## L10 AuCu
PET-OMAD-S (machine-learned potential) results
volume: 14.2 Å³ per atom
expt.: volume 14.39 Å³/atom (diffraction)